DFT results

Compound  Symmetry  Case  expt.  Functional  Remark  Result
trigonal ordered ZrSe0.5Te1.5  P-3m1  -  -  r²SCAN  -  electronic DOS in a window of about ±0.4 eV centered on the Fermi energy 0.291 states/eV per atom
rhombohedral ZrLi2TeO6  R3  biaxial ε∥ = -1.6%, (0001) plane  unstrained ZrLi2TeO6 (R3): volume 10.69 Å³/atom (diffraction)  PBE  -  volume per atom 10.8 Å³ per atom
rhombohedral Mn4MgO8  R-3m  without spin polarization  -  r²SCAN  doubtful  electronic DOS in a window of about ±0.4 eV centered on the Fermi energy 1.202 states/eV per atom
chalcopyrite ZnGeP2  I-42d  ε = +1.5% along [001], all other strain components zero  unstrained ZnGeP2 (chalcopyrite, I-42d): smallest direct gap 2.37 eV (298 K)  HSE06@PBE  -  theoretical min. direct gap 2.168 eV
orthorhombic ordered Ge0.25Si0.75O2  Immm  -  -  PBE  -  volume per atom 8.5 Å³ per atom
HfZrO4  P-4m2  -  -  BLYP  -  theoretical VBM–CBM gap 4.25 eV
tetragonal In2Zr3Ba3C2  P-4m2  -  -  PBEsol  -  E_form 0.07 eV/atom
In2Sb2Se3Te3  -  ultrathin sheet  -  PBEsol  doubtful  WF 5.35 eV
hexagonal Zn5Ce  P6/mmm  -  -  PBEsol  doubtful  electronic DOS in a window of about ±0.2 eV centered on the Fermi energy 1.244 states/eV per atom; spin polarisation in the vicinity of the Fermi level 54.66 %
monoclinic Mo2Sn2S3Te5  Pm  -  -  LDA  doubtful  electronic DOS in a window of about ±0.4 eV centered on the Fermi energy 0.347 states/eV per atom
monoclinic ordered Cs0.5Rb0.5Br4  Pc  -  -  PBE  doubtful  direction-averaged hole mass mh (harmonic mean) 3.548 m_0
β-Ge3N4  P63/m  [0001] axis strained uniaxially by +2.4%  -  HSE06@PBE  -  theoretical VBM–CBM gap 3.09 eV
orthorhombic ordered AlAs0.5Sb0.5  Pmn21  [010] axis strained uniaxially by -4.5%  -  MACE-MPA-0 (machine-learned potential)  -  volume per atom 25.8 Å³ per atom
cubic SnHfSr2O6  Fm-3m  constrained to the Sr2HfGeO6 lattice  -  r2SCAN+D3(BJ)-ATM  -  electron effective mass m* 0.56 m_0
Mg2InAl3O8  Cm  -  -  PBEsol  -  shortest Al–neighbor distance in the first coordination shell 1.824 angstrom; maximum first-shell bond length around aluminum 2.043 angstrom
Ti3WSi8  Amm2  on the lattice of Ti3WAl8  -  r²SCAN  -  electronic DOS in a window of about ±0.4 eV centered on the Fermi energy 0.630 states/eV per atom